Na2TaNbO6 [P4/m, tetragonal] by GGA-PBEsol -> calculated density 5.804 g/cm3, mean nearest-neighbor separation 2.083 Å, length of lattice vector a 5.484 Å, lattice parameter c 3.956 Å, average distance from the Na site to its 4 nearest neighbors 2.509 Å
TiVGe2 [Cmmm, orthorhombic] by GGA-PBEsol -> calculated density 6.867 g/cm3, mean nearest-neighbor separation 2.538 Å, length of lattice vector a 3.509 Å, unit-cell parameter b 4.518 Å, lattice parameter c 7.445 Å, average distance from the V site to its 12 nearest neighbors 2.757 Å
PbCO3 [R3m, rhombohedral] by GGA-PBE -> calculated density 6.364 g/cm3, mean nearest-neighbor separation 1.553 Å, length of lattice vector a 5.246 Å, lattice parameter c 8.776 Å, average distance from the Pb site to its 9 nearest neighbors 2.739 Å; vs observed: PbCO3 (cerussite, Pnma): density = 6.58 g/cm³
AlGaP2 [Pmm2] by GGA-PBEsol -> calculated density 3.236 g/cm3, mean nearest-neighbor separation 2.363 Å, length of lattice vector a 3.864 Å, unit-cell parameter b 3.864 Å, lattice parameter c 16.36 Å
KBrF6 [R-3, rhombohedral] by GGA-PBEsol -> calculated density 3.196 g/cm3, mean nearest-neighbor separation 2.012 Å, length of lattice vector a 7.566 Å, lattice parameter c 7.327 Å, average distance from the K site to its 12 nearest neighbors 2.929 Å; vs observed: a = 7.445, c = 7.287 Å (K[AsF6] type, single crystal, 100 K, single-crystal XRD)
CeO2 [P4_2/mnm, tetragonal] by LDA -> calculated density 6.290 g/cm3, mean nearest-neighbor separation 2.224 Å, length of lattice vector a 5.026 Å, lattice parameter c 3.598 Å, shortest interatomic distance involving Ce 2.224 Å; vs observed: CeO2 (Fm-3m): density = 7.2 g/cm³ (theoretical (fully dense))
BAlN2 [Cm, monoclinic] by GGA-PBE -> calculated density 3.312 g/cm3, mean nearest-neighbor separation 1.671 Å, length of lattice vector a 10.49 Å, unit-cell parameter b 2.840 Å, lattice parameter c 4.999 Å, interaxial angle β in the conventional cell 117.7 degrees
Cu2CaSiTe4 [I-42m, tetragonal] by GGA-PBEsol -> calculated density 5.074 g/cm3, mean nearest-neighbor separation 2.610 Å, length of lattice vector a 6.480 Å, lattice parameter c 11.00 Å, average distance from the Ca site to its 4 nearest neighbors 3.036 Å
InAlP2 [P-6m2, hexagonal] by GGA-PBEsol -> calculated density 3.824 g/cm3, mean nearest-neighbor separation 2.454 Å, length of lattice vector a 4.250 Å, lattice parameter c 5.658 Å, average distance from the P site to its 5 nearest neighbors 2.604 Å
Pb2Ru2O5 [P4/mmm] by GGA-PBEsol -> calculated density 9.616 g/cm3, mean nearest-neighbor separation 2.113 Å, length of lattice vector a 5.453 Å, lattice parameter c 4.046 Å, average first-shell bond length around the Ru site 1.947 Å
LiNbCl6 [R-3] by GGA-PBEsol -> calculated density 2.786 g/cm3, mean nearest-neighbor separation 2.380 Å, length of lattice vector a 6.201 Å, lattice parameter c 16.78 Å, average distance from the Cl site to its 2 nearest neighbors 2.456 Å
GeZnO2 [Cmmm] by r²SCAN -> calculated density 4.713 g/cm3, mean nearest-neighbor separation 1.961 Å, length of lattice vector a 8.328 Å, unit-cell parameter b 8.855 Å, lattice parameter c 3.249 Å, average distance from the Ge site to its 4 nearest neighbors 2.257 Å
Pt4GeSi [Pmmn] by GGA-PBE -> calculated density 15.53 g/cm3, mean nearest-neighbor separation 2.431 Å, length of lattice vector a 4.337 Å, unit-cell parameter b 6.278 Å, lattice parameter c 6.918 Å, average first-shell bond length around the Pt site 2.864 Å
Sn2TaGeO8 [Pmm2, orthorhombic] by GGA-PBEsol -> calculated density 7.731 g/cm3, mean nearest-neighbor separation 1.989 Å, length of lattice vector a 3.487 Å, unit-cell parameter b 3.544 Å, lattice parameter c 10.76 Å, average distance from the Sn site to its 4 nearest neighbors 2.032 Å
NiHgO4 [Amm2, orthorhombic] by rev-vdW-DF2 -> calculated density 8.085 g/cm3, mean nearest-neighbor separation 1.975 Å, length of lattice vector a 3.711 Å, unit-cell parameter b 2.996 Å, lattice parameter c 11.94 Å, average distance from the Hg site to its 6 nearest neighbors 2.356 Å
Nb6CN2 [P312, trigonal] by GGA-PBEsol -> calculated density 8.276 g/cm3, mean nearest-neighbor separation 2.152 Å, length of lattice vector a 5.301 Å, lattice parameter c 4.925 Å, average distance from the Nb site to its 3 nearest neighbors 2.156 Å
PTaO4 [Cmmm, orthorhombic] by GGA-PBEsol -> calculated density 8.045 g/cm3, mean nearest-neighbor separation 1.770 Å, length of lattice vector a 6.467 Å, unit-cell parameter b 6.544 Å, lattice parameter c 2.692 Å, average distance from the P site to its 6 nearest neighbors 1.739 Å
Cs2YAgF6 [Fm-3m, cubic], (110)-plane biaxial strain: +1.5% by GGA-PBE -> calculated density 4.567 g/cm3, mean nearest-neighbor separation 2.436 Å, shortest bond length from Ag to its first coordination sphere 2.504 Å, maximum distance from Ag to its first-shell neighbors 2.577 Å, strain along the (110) plane normal -1.665 %
LiNbSe3 [P4mm, tetragonal] by GGA-PBEsol -> calculated density 4.050 g/cm3, mean nearest-neighbor separation 2.467 Å, length of lattice vector a 4.877 Å, lattice parameter c 5.805 Å, average first-shell bond length around the Se site 2.575 Å
VNbO4 [Pmma, orthorhombic], ↑↓↑↓ spin stacking of (010) planes by GGA-PBEsol -> calculated density 3.420 g/cm3, mean nearest-neighbor separation 1.852 Å
Pb2C [Imma, orthorhombic] by GGA-PBEsol -> calculated density 9.851 g/cm3, mean nearest-neighbor separation 2.235 Å, length of lattice vector a 2.836 Å, unit-cell parameter b 13.47 Å, lattice parameter c 7.525 Å, average first-shell bond length around the Pb site 2.603 Å
rutile WO2 [P42/mnm] by PBE+D3(BJ) -> calculated density 10.69 g/cm3, mean nearest-neighbor separation 1.978 Å, length of lattice vector a 4.987 Å, lattice parameter c 2.695 Å, shortest interatomic distance involving W 1.978 Å; vs observed: WO2 (P21/c): density = 11.05 g/cm³
ScGaO3 [R3c, rhombohedral] by GGA-PBEsol -> calculated density 5.088 g/cm3, mean nearest-neighbor separation 1.960 Å, length of lattice vector a 5.172 Å, lattice parameter c 13.75 Å, average distance from the Sc site to its 6 nearest neighbors 2.114 Å
Zn2Cd2SeTe3 [R3m, rhombohedral] by GGA-PBE -> calculated density 5.439 g/cm3, mean nearest-neighbor separation 2.654 Å, length of lattice vector a 4.448 Å, lattice parameter c 43.68 Å, average distance from the Zn site to its 4 nearest neighbors 2.673 Å
Fe5CuO8 [R-3m, rhombohedral] by GGA-PBE (remark: not the ground state) -> calculated density 5.186 g/cm3, mean nearest-neighbor separation 1.951 Å, length of lattice vector a 5.954 Å, lattice parameter c 14.73 Å, average distance from the Cu site to its 6 nearest neighbors 2.084 Å
In2Al5As5Sb2 [R3m, rhombohedral] by GGA-PBEsol -> calculated density 4.500 g/cm3, mean nearest-neighbor separation 2.531 Å, length of lattice vector a 4.169 Å, lattice parameter c 72.29 Å, average distance from the In site to its 4 nearest neighbors 2.707 Å
NiTaSe2Te2 [P-6m2, hexagonal] by rVV10 -> calculated density 7.693 g/cm3, mean nearest-neighbor separation 2.623 Å, length of lattice vector a 3.598 Å, lattice parameter c 12.56 Å, average distance from the Ni site to its 6 nearest neighbors 2.590 Å
Li2TiO3 [Immm, orthorhombic] by GGA-PBE -> calculated density 3.455 g/cm3, mean nearest-neighbor separation 1.990 Å; vs observed: Li2TiO3 (β, C2/c): density = 3.412 g/cm³ (ceramic, biphasic sample, nominal 50 mol% Li2TiO3 in Li4SiO4, XRD Rietveld refinement)
FeCoMn2 [Fm-3m, cubic] by GGA-PBEsol -> calculated density 8.595 g/cm3, mean nearest-neighbor separation 2.416 Å, length of lattice vector a 5.579 Å, average distance from the Mn site to its 8 nearest neighbors 2.416 Å
PdFe [Pm-3m, cubic] by GGA-PBEsol (remark: not the ground state) -> calculated density 9.990 g/cm3, mean nearest-neighbor separation 2.597 Å, length of lattice vector a 2.999 Å, average distance from the Pd site to its 8 nearest neighbors 2.597 Å
GeGa2Te4 [I-4m2, tetragonal] by GGA-PBEsol -> calculated density 6.487 g/cm3, mean nearest-neighbor separation 2.783 Å, length of lattice vector a 5.739 Å, lattice parameter c 11.23 Å, average distance from the Ga site to its 6 nearest neighbors 2.838 Å
TiWGe2Si2 [Amm2] by r²SCAN -> calculated density 8.256 g/cm3, mean nearest-neighbor separation 2.655 Å, length of lattice vector a 4.621 Å, unit-cell parameter b 4.637 Å, lattice parameter c 8.132 Å, average distance from the Ti site to its 10 nearest neighbors 2.681 Å